First-principles data

We ran r²SCAN on monoclinic Nb3O7 (space group C2/m) (remark: the magnetic order is undecided) and found that its largest atomic moment is 0.19 μB, its magnetisation is 0.05 T and its size of the spin polarisation at Fermi level is 0.00 %.
When orthorhombic RuReSiO8 (space group C222_1) is calculated with r2SCAN+rVV10, the largest atomic moment is 1.29 μB, the magnetisation is 0.00 T and the lead of parallel spins over the best other order is -132 meV per magnetic atom.
When cubic Y2Co2O7 (space group Fd-3m) is calculated with r²SCAN, the largest atomic moment is 0.94 μB, the magnetisation is 0.00 T and the lead of parallel spins over the best other order is -9.5 meV per magnetic atom.
We ran r²SCAN on trigonal NaSc2Ti4Nb4N11 (space group P-3m1) and found that its largest atomic moment is 0.41 μB, its magnetisation is 0.00 T, its size of the spin polarisation at Fermi level is 0.00 % and its lead of parallel spins over the best other order is -10 meV per magnetic atom.
When monoclinic Ca5N3 (space group C2/m) is calculated with r2SCAN+rVV10 (remark: the magnetic order is undecided), the largest atomic moment is 0.06 μB, the magnetisation is 0.03 T and the size of the spin polarisation at Fermi level is 14 %.
We ran r²SCAN on cubic NiPS (space group P2_13) (remark: the magnetic order is undecided) and found that its largest atomic moment is 0.50 μB, its magnetisation is 0.16 T and its size of the spin polarisation at Fermi level is 51 %.
When orthorhombic ScIrMo4O12 (space group Cmm2) is calculated with r2SCAN+U (remark: the magnetic order is undecided), the largest atomic moment is 1.19 μB, the magnetisation is 0.34 T, the size of the spin polarisation at Fermi level is 100 % and the lead of parallel spins over the best other order is 2.6 meV per magnetic atom.
When tetragonal EuIr4B4 (space group P4_2/n) is calculated with r²SCAN (remark: the magnetic order is undecided), the largest atomic moment is 6.62 μB, the magnetisation is 0.00 T, the size of the spin polarisation at Fermi level is 0.00 % and the lead of parallel spins over the best other order is -2 meV per magnetic atom.
When hexagonal KGd2H2Se2 (space group P6_3/mmc) is calculated with r²SCAN (remark: the magnetic order is undecided), the largest atomic moment is 6.92 μB, the magnetisation is 1.12 T, the size of the spin polarisation at Fermi level is 81 % and the lead of parallel spins over the best other order is 0.6 meV per magnetic atom.
Measurements on Co2MnGe (Fm-3m) find a saturation magnetisation of 1.307 T (bulk). Measurements on Co2MnGe (Fm-3m) find an ordered moment of 3.25 μB (for Mn, XMCD). We ran r²SCAN on orthorhombic Co2MnGe (space group Imm2) and found that its largest atomic moment is 3.42 μB, its magnetisation is 1.57 T, its size of the spin polarisation at Fermi level is 28 % and its lead of parallel spins over the best other order is 36 meV per magnetic atom.
We ran r²SCAN on hexagonal Ca5Sb3 (space group P6_3/mcm) and found that its largest atomic moment is 0.07 μB, its magnetisation is 0.04 T and its size of the spin polarisation at Fermi level is 22 %.
When triclinic Cu5AuGe5BO18 (space group P1) is calculated with r2SCAN+U, the largest atomic moment is 0.70 μB and the lead of parallel spins over the best other order is -21.1 meV per magnetic atom.
When triclinic MgFe5O9 (space group P-1) is calculated with r2SCAN+U (remark: the magnetic order is undecided), the largest atomic moment is 3.89 μB and the lead of parallel spins over the best other order is -183 meV per magnetic atom.
When monoclinic Cu(HSO4)2 (space group P2_1/c) is calculated with r2SCAN+U+rVV10 (remark: the magnetic order is undecided), the largest atomic moment is 0.78 μB, the magnetisation is 0.08 T and the lead of parallel spins over the best other order is 0.0 meV per magnetic atom.
We ran r2SCAN+U on orthorhombic ZnMo2O4 (space group Pbcm) and found that its largest atomic moment is 1.72 μB, its magnetisation is 0.00 T and its lead of parallel spins over the best other order is -134.4 meV per magnetic atom.
We ran r²SCAN on Ti24S25 (space group C2) (remark: the magnetic order is undecided) and found that its largest atomic moment is 0.54 μB, its magnetisation is 0.03 T, its size of the spin polarisation at Fermi level is 21 % and its lead of parallel spins over the best other order is -1 meV per magnetic atom.
We ran r²SCAN on tetragonal FeCo8 (space group I4/mmm) and found that its largest atomic moment is 2.95 μB, its magnetisation is 2.07 T, its size of the spin polarisation at Fermi level is 60 % and its lead of parallel spins over the best other order is 175 meV per magnetic atom.
When tetragonal FeIr2Zn2 (space group I4/mmm) is calculated with r²SCAN, the largest atomic moment is 3.40 μB, the magnetisation is 0.00 T, the size of the spin polarisation at Fermi level is 0.00 % and the lead of parallel spins over the best other order is -17 meV per magnetic atom.
We ran r²SCAN on rhombohedral UHfC2 (space group R-3m) and found that its largest atomic moment is 0.82 μB, its magnetisation is 0.00 T, its size of the spin polarisation at Fermi level is 0.00 % and its lead of parallel spins over the best other order is -17 meV per magnetic atom.
We ran r²SCAN on orthorhombic Sr6Mn2Fe2O13 (space group Cmmm) and found that its largest atomic moment is 3.56 μB, its magnetisation is 0.00 T and its lead of parallel spins over the best other order is -12 meV per magnetic atom.
We ran r²SCAN on TaMnGe (space group P-62m) (remark: the magnetic order is undecided) and found that its largest atomic moment is 3.02 μB, its magnetisation is 0.21 T, its size of the spin polarisation at Fermi level is 22 % and its lead of parallel spins over the best other order is -71 meV per magnetic atom.
We ran r²SCAN on Gd2O3 (space group R-3m) and found that its largest atomic moment is 6.83 μB, its magnetisation is 0.00 T and its lead of parallel spins over the best other order is -4.7 meV per magnetic atom.
When monoclinic Bi12AuGa11O48 (space group C2/m) is calculated with HSE (remark: the magnetic order is undecided), the largest atomic moment is 0.37 μB and the magnetisation is 0.01 T.
We ran r2SCAN+rVV10 on monoclinic Sr9B8O7N12 (space group Pm) and found that its largest atomic moment is 0.28 μB, its magnetisation is 0.00 T and its lead of parallel spins over the best other order is -63 meV per magnetic atom.